First-principles data

Compound; Symmetry; Case; Functional; Result; experimental value
(11-20)-oriented Ag2 Ba1 surface; P6/mmm, No. 191; -; r2SCAN; surface energy σ 0.66 J/m^2; -
MoS2: monolayer MoS2 with 3 O and 1 Si added, structure 0bc6d3; -; -; our DFT code (PBEsol); energy difference ΔE with respect to the starting configuration 0.13 eV; -
Ni2 Ra1 Si2 Sr1; Pmc21, No. 26; -; r2SCAN; total magnetic moment per atom 0.00 μB per atom; -
(010)-oriented Ga2 La1 Ni1 surface; Cmcm, No. 63; -; RPBE; RPBE molecular adsorption energy of N2 -0.60 eV; -
(001)-oriented Cd1 Hf3 Hg1 Rh4 surface; I4mm, No. 107; -; r2SCAN+rVV10; surface energy σ 0.93 J/m^2; -
O10 Sb1 Ta1 V2; P21/c, No. 14; -; HSE06; calculated direct band gap 4.13 eV; -
(110)-oriented Ca1 Rh2 Sb1 surface; Fm-3m, No. 225; -; r2SCAN; surface energy σ 0.58 J/m^2; -
PbUO4 (lead uranate); Pbcm, No. 57; -; r2SCAN; "mass per unit volume 9.20 g/cm3; formation energy with respect to competing phases -56 meV atom⁻¹; cohesive energy Ec 5.95 eV/atom"; -
(001)-oriented Al2 Cu1 Te4 Tl1 surface; I-4m2, No. 119; -; HSE06, with the vacuum from r2SCAN+rVV10; "IP_HSE06 3.85 eV; electron affinity χ of the lowest-energy surface calculated with HSE06 2.59 eV"; -
Ba3O(CO4); Pnma; -; HSE06; calculated direct band gap 5.16 eV; -
Cs2CdS2; Ibam; -; r2SCAN+rVV10; E_form -1.22 eV/atom; -
Ca3Al2Si3O12; Ia-3d; -; r2SCAN+U, scaled to measurement; r²SCAN+U emission energy Eem of Mn²⁺ 2.10 eV; -
(101)-oriented Ge2 O6 Sn1 surface; P42/mnm, No. 136; -; r2SCAN+rVV10; "semilocal ionisation potential IP = E_vac − EV 8.10 eV; electron affinity at the semilocal level 6.00 eV"; -
zeolitic SiO2 (IZA code LAU) under 4 bar at 393 K; -; single-component Xe; VASP (rev-vdW-DF2); "intracrystal diffusional barrier 9.04 RT; log10(KH [mmol g⁻¹ bar⁻¹]) 0.744"; -
Ca2 N2 Zn1; I4/mmm, No. 139; -; r2SCAN; "mass per unit volume 3.61 g/cm3; formation energy with respect to competing phases -120 meV atom⁻¹; cohesive energy Ec 3.91 eV/atom"; -
SiC: 4H-SiC with 1 B, 2 C and 1 O added, and 1 Si removed, in charge state −1, structure a1e57e; -; -; our DFT code (PBEsol); energy difference ΔE with respect to the starting configuration -2.24 eV; -
La1 Mg2 Pd1 Si1; I4/mmm, No. 139; -; r2SCAN; "mass per unit volume 5.08 g/cm3; formation energy with respect to competing phases 26 meV atom⁻¹; cohesive energy Ec 3.86 eV/atom; N(EF) 0.34 per eV per atom"; -
Au3 Te4 V1; P-43m, No. 215; -; r2SCAN+rVV10; "mass per unit volume 8.12 g/cm3; formation energy with respect to competing phases 101 meV atom⁻¹; cohesive energy Ec 3.44 eV/atom"; -
ZnBeSe2; Pna21; -; HSE06; calculated direct band gap 3.70 eV; -
Pb2Sb2O7 (lead pyroantimonate); Fd-3m, No. 227; -; r2SCAN; mean atomic volume 14.0 Å^3/atom; volume = 12.78 Å³/atom (diffraction)
ZnB2O4 (zinc metaborate); Pc, No. 7; -; r2SCAN; mean atomic volume 8.4 Å^3/atom; -
Bi1 La1 O3; P4/nmm, No. 129; -; r2SCAN+D4; "mass per unit volume 7.73 g/cm3; formation energy with respect to competing phases 54 meV atom⁻¹"; -
ThSiTe; P4/nmm; -; r2SCAN+rVV10; total magnetic moment per atom 0.00 μB per atom; -
H2N–Si–CH2–Si(NH)(O)–F surface dimer under +1.5% strain; -; -; r2SCAN ΔSCF with a full core hole; "O(1s) core-electron binding energy shift -0.94 eV; Si(2p) core-electron binding energy shift at the right atom 2.96 eV"; -